GGA-PBE gives Rh4Yb3La4Te5 (R-3m) a volume of 29 Å³ per atom.
In the lab, CsGe (P-43n) shows a volume of 39.77 Å³/atom (296 K, diffraction). r²SCAN gives CsGe (C2/c) a volume of 41 Å³ per atom.
Measurements on NiO (Fm-3m) find a volume of 9.12 Å³/atom (diffraction). r2SCAN+U predicts that NiO (P63/mmc) has a volume of 9 Å³ per atom.
As measured, W2Ba3O9 (R-3c) has a volume of 14.80 Å³/atom (diffraction). r²SCAN predicts that W2Ba3O9 (R-3c) has a volume of 15 Å³ per atom.
GGA-PBE predicts that Cu3LaCa6 (P6_3mc) has a volume of 31 Å³ per atom.
r2SCAN+D4 predicts that (CNCl)3(CCl4) (Pm) has a volume of 23 Å³ per atom.
r²SCAN gives CrCuO4 (P6_422) a volume of 13 Å³ per atom.
r²SCAN gives Co3MgLa3C3 (Pmmm) a volume of 19 Å³ per atom.
r2SCAN+rVV10 gives HgTlF2 (P4/nmm) a volume of 19 Å³ per atom.
r²SCAN predicts that TaSc2LiC2 (P6_3/mmc) has a volume of 16 Å³ per atom.
r²SCAN gives YRu2B2C (I4/mmm) (no spin) a volume of 12 Å³ per atom.
r²SCAN gives Ba4LiSb3O12 (Im-3m) a volume of 14 Å³ per atom.
HSE predicts that Li5Si (P6/mmm) has a volume of 15 Å³ per atom.
r2SCAN+rVV10 predicts that BaLi2O2 (P-3m1) has a volume of 14 Å³ per atom.
r2SCAN+rVV10 predicts that Au6MgSb (P4/mmm) has a volume of 18 Å³ per atom.
r2SCAN+U+rVV10 predicts that PtFe2Cl8 (C2/m) has a volume of 26 Å³ per atom.
HSEsol gives YKSiS4 (P2_1) a volume of 24 Å³ per atom.
r²SCAN gives Mn6RuOs (R-3m) a volume of 14 Å³ per atom.
r2SCAN+U gives Li4Mo5O10 (P-1) a volume of 10 Å³ per atom.
vdW-DF3-opt2 gives LuLaSe3 (Cmcm) a volume of 26 Å³ per atom.
r2SCAN+rVV10 predicts that Bi3Cd4Cs (P4/mmm) has a volume of 33 Å³ per atom.
r²SCAN predicts that ZnK2Ge3 (P6/mmm) has a volume of 28 Å³ per atom.
Experiment gives MnF2 (P42/mnm) a volume of 13.11 Å³/atom (diffraction). r2SCAN+U predicts that MnF2 (Pmn21) has a volume of 12 Å³ per atom.
r2SCAN+rVV10 predicts that SbCH3Cl2 (P21/m) has a volume of 17 Å³ per atom.
In the lab, LaB3O6 (C2/c) shows a volume of 10.60 Å³/atom (diffraction). GGA-PBE gives LaB3O6 (P63) (no spin) a volume of 9 Å³ per atom.
r2SCAN+rVV10 predicts that BiLuSe3 (R3m) has a volume of 28 Å³ per atom.
r²SCAN predicts that LiRhBi (F-43m) has a volume of 20 Å³ per atom.
HSEsol predicts that MoCs2Cl4 (P4/mmm) has a volume of 36 Å³ per atom.
r²SCAN gives LiCrC2O6 (R-3) a volume of 9 Å³ per atom.
r2SCAN+rVV10 gives Li3YI6 (C2) a volume of 33 Å³ per atom.
GGA-PBE predicts that anti-K2NiF4-type Sr4Sb2O has a volume of 31 Å³ per atom.
Experimentally, CuO (C2/c) has a volume of 10.11 Å³/atom (diffraction). HSE predicts that CuO (I4/mmm) has a volume of 11 Å³ per atom.